First-principles data

AM05 gives TiTaCo2Si2 in Pmn21 (+1.5% uniaxial strain along [001]) a theoretical band gap of 0.00 eV.

DFT (PBE) gives β-Sn3N4 in P63/m a theoretical band gap of 0.17 eV. In the lab, Sn3N4 (Fd-3m) shows a band gap of 1.6 eV (powder, soft X-ray absorption and emission spectroscopy).

HSE06 hybrid DFT predicts that La2O2Te (lanthanum oxytelluride) in I4/mmm ((001)-plane biaxial strain: +2%) has a theoretical band gap of 2.79 eV.

HSE06 hybrid DFT gives BaMnAsCl in Cm ((001)-plane biaxial strain: +3.6%) a theoretical band gap of 2.00 eV.

GW (G₀W₀@PBE) gives zinc-blende aluminum arsenide (+3% uniaxial strain parallel to [001]) a theoretical band gap of 1.93 eV. Experimentally, unstrained AlAs (F-43m) has a band gap of 2.16 eV (298 K).

GW (G₀W₀@PBE) predicts that Ba2SrO3 in P-3m1 (at 3 GPa) has a theoretical band gap of 3.69 eV.

r²SCAN+rVV10 gives W2MoO9 in Cmmm ((100)-plane biaxial strain: +3%) a theoretical band gap of 0.43 eV.

DFT (PBE) predicts that Pb2CoReO6 in I4/m has a theoretical band gap of 0.00 eV.